A neutral Tl vacancy (3-fold site) in CuTl$_{2}$AsO$_{4}$ (P2$_{1}$) (32-atom supercell) was studied in GGA-PBEsol, where its net spin magnetic moment per cell equals 1 Bohr magnetons and its maximum atom-resolved spin moment equals 0.205 Bohr magnetons.

Rh$_{3}$Ru$_{2}$OsBa$_{3}$P$_{6}$ (F222) was studied in r²SCAN+SOC, where its V/N equals 20.0 Å³/atom.

The (11-20) surface of TiTaCN (R3m) (6.1 Å film) was studied in r²SCAN, where its WF equals 3.76 eV.

Be$_{2}$CaN$_{2}$ (I4/mcm) was studied in r²SCAN+D4, where its V/N equals 10.4 Å³/atom. Experimentally, Be2CaN2 (I4/mcm) has a volume of 10.64 Å³/atom (diffraction).

Within r²SCAN, Al$_{2}$GaCu$_{8}$ (P$\bar{1}$) is found to have a V/N of 12.2 Å³/atom.

Within HSE, a neutral missing mercury atom (VHg) (next to 2 S and 2 Se) in Hg3SSeTe (#44) (30-atom supercell, referenced to the pure elements) (remark: doubtful: it includes the strain energy of another functional's geometry) is found to have an E$_{f}$ of 2.56 eV.

Within r²SCAN, Ge on the Al site in Al$_{2}$ZnW (I4/mmm) (substituted fraction x = 1/18) is found to have a substitutional energy of 0.91 eV.

Within r²SCAN+SOC, a BiCa$_{2}$Sb(11$\bar{2}$0) slab (R3m) (film 9.8 angstroms in thickness) is found to have an ionization energy of 3.76 eV.

Within PBEsol+D3(BJ), a neutral In vacancy (site 4 of 5) in GaIn$_{5}$As$_{3}$Sb$_{3}$ (P3m1) (36-atom supercell) (remark: doubtful) is found to have a net spin magnetic moment per cell of 0.372 Bohr magnetons and a maximum atom-resolved spin moment of 0.044 Bohr magnetons.

Within SevenNet-l3i5 (machine-learned potential), a silver-for-iridium substitution (AgIr) in Ti2CrIr (#123) (1 out of 8) is found to have a substitutional energy of 2.88 eV.

A (10$\bar{1}$0)-oriented film of AuYbSb (approx. thickness 8 Å, Cu instead of the outermost Au) was studied in GGA-PBEsol (remark: 4f levels left out), where its CBM depth below vacuum equals 4.12 eV.

Sn$_{2}$NiPt (P4mm) was studied in vdW-DF2, where its DOS within ~0.4 eV of E$_{F}$ equals 0.480 states/eV per atom.

Within MS1, Mo$_{3}$W$_{2}$Ta$_{4}$ (P$\bar{3}$m1) (remark: doubtful: it includes the strain energy of another functional's geometry) is found to have an E$_{form}$ of -0.15 eV per atom.

a Ni$_{2}$PtRh(110) slab (P4mm) (film 7.5 angstroms in thickness) was studied in r²SCAN (remark: doubtful: it includes the strain energy of another functional's geometry), where its γ$_{surf}$ equals 2.26 J m⁻².

NiMg$_{6}$O$_{8}$ (Fm$\bar{3}$m) was studied in HSE12, where its CBM effective mass equals 0.90 m_e.

Within rigid-ion Morse (force field), the (100) surface of BaMg2O3 (Immm) (5.3 Å film) is found to have a γ$_{surf}$ of 1.32 J m⁻².